PET-OMAD-S (machine-learned potential) run on Zn4Bi2IBr (I-4) (remark: without LO-TO splitting) finished: ω_max(Γ) = 204 cm^-1
DFT-PBEsol run on Sr₃SSe₂ (P3̄m1) (remark: without LO-TO splitting) finished: ω_max(Γ) = 231 cm^-1
HISS run on ScCo2Sn (Fm-3m), at 10 GPa (remark: doubtful; without LO-TO splitting) finished: ω_max(Γ) = 298 cm^-1
PET-OMat-S (machine-learned potential) run on YZr₄O₉ (P1), at 10 GPa (remark: without LO-TO splitting) finished: ω_max(Γ) = 633 cm^-1
DFT-PBEsol run on GaAl2PAs2 (I-4m2), -2% uniaxial strain along [001] (remark: without LO-TO splitting) finished: ω_max(Γ) = 412 cm^-1
rVV10 run on VSe₂ (R3m), at 3 GPa (remark: without LO-TO splitting) finished: ω_max(Γ) = 325 cm^-1
DFT-HSE06 run on NbV₂Mo₃ (C2/m) (remark: without LO-TO splitting) finished: ω_max(Γ) = 279 cm^-1
DFT-PBEsol run on NiCu₂In (P4/mmm) (remark: without LO-TO splitting) finished: ω_max(Γ) = 232 cm^-1
PET-OMat-S (machine-learned potential) run on Ag₂SiSTe₂ (Cmc2₁) (remark: without LO-TO splitting) finished: ω_max(Γ) = 412 cm^-1
rVV10 run on HfTaSe2Te2 (P-3m1) (remark: without LO-TO splitting) finished: ω_max(Γ) = 217 cm^-1
PET-OMat-S (machine-learned potential) run on Nb₂VZn (P4/mmm) (remark: without LO-TO splitting) finished: ω_max(Γ) = 269 cm^-1
SevenNet-0 (machine-learned potential) run on NbCrN (P4/nmm), shear strain of +1.5% between the [100] and [001] directions (remark: without LO-TO splitting) finished: ω_max(Γ) = 505 cm^-1
MACE-MPA-0 (machine-learned potential) run on V₂TiSiC₄ (P3m1), +1.5% strain applied along the [0001] axis (remark: without LO-TO splitting) finished: ω_max(Γ) = 576 cm^-1
DFT-PBEsol run on cubic LuH₂ (remark: without LO-TO splitting) finished: ω_max(Γ) = 1200 cm^-1; vs measured: highest zone-centre phonon = 1200 cm⁻¹ (powder, Raman spectroscopy)
DFT-PBEsol run on CaSnO₃ (R3̄) (remark: without LO-TO splitting) finished: ω_max(Γ) = 601 cm^-1
DFT-PBEsol run on Ti₂NiAu (P4mm), -2.4% (100) biaxial strain (remark: without LO-TO splitting) finished: ω_max(Γ) = 309 cm^-1
DFT-r2SCAN run on Sr₂Zn₂OSe₂F₂ (I4/mmm) (remark: without LO-TO splitting) finished: ω_max(Γ) = 418 cm^-1
DFT-r2SCAN run on Y2ScInN4 (P4/mmm), +3% biaxial strain in the (001) plane (remark: without LO-TO splitting) finished: ω_max(Γ) = 520 cm^-1
DFT-r2SCAN run on Hf₅BN₄ (I4/m), at 6 GPa (remark: without LO-TO splitting) finished: ω_max(Γ) = 698 cm^-1
DFT-r2SCAN run on HfTiN₂S (I4mm), +0.5% (001) biaxial strain (remark: without LO-TO splitting) finished: ω_max(Γ) = 668 cm^-1
DFT-PBEsol run on RuAsTe (P2₁/c) (remark: without LO-TO splitting) finished: ω_max(Γ) = 302 cm^-1
DFT-r2SCAN run on CsPSSe₂ (Immm), +0.8% strain applied along the [100] axis (remark: without LO-TO splitting) finished: ω_max(Γ) = 517 cm^-1
PET-OMAD-S (machine-learned potential) run on SrPdAg₄ (P6̄m2), -3% (101̄0) biaxial strain (remark: without LO-TO splitting) finished: ω_max(Γ) = 232 cm^-1
PET-OMAD-S (machine-learned potential) run on VZn₃ (Pm3̄m) (remark: without LO-TO splitting) finished: ω_max(Γ) = 276 cm^-1
DFT-PBEsol run on In₂GaP₃ (Cmc2₁) (remark: without LO-TO splitting) finished: ω_max(Γ) = 360 cm^-1
PET-OMat-S (machine-learned potential) run on SrZnO2 (R-3m) (remark: without LO-TO splitting) finished: ω_max(Γ) = 455 cm^-1
DFT-r2SCAN run on chalcopyrite CuInS₂ (I4̄2d), at 3 GPa (remark: without LO-TO splitting) finished: ω_max(Γ) = 338 cm^-1; vs measured: CuInS2 (I-42d) at ambient pressure: highest zone-centre phonon = 328 cm⁻¹ (infrared spectroscopy)
DFT-PBEsol run on Mg₆CdZnTe₈ (P4/mmm) (remark: without LO-TO splitting) finished: ω_max(Γ) = 199 cm^-1
DFT-PBEsol run on LaRhGe₃ (I4mm), at the lattice parameters of LaCoGe₃ (remark: without LO-TO splitting) finished: ω_max(Γ) = 296 cm^-1; vs measured: unstrained LaRhGe3 (body-centred tetragonal, non-centrosymmetric, I4mm): highest zone-centre phonon = 267.1 cm⁻¹ (single crystal, 10 K, Raman scattering)
GFN1-xTB (tight binding) run on BeAg₂Br₄ (I4̄2m) (remark: without LO-TO splitting) finished: ω_max(Γ) = 523 cm^-1
DFT-PBEsol run on SrAg3Ga2 (P6/mmm) (remark: without LO-TO splitting) finished: ω_max(Γ) = 191 cm^-1
DFT-r2SCAN run on CaHSCl (P6₃mc) (remark: without LO-TO splitting) finished: ω_max(Γ) = 2724 cm^-1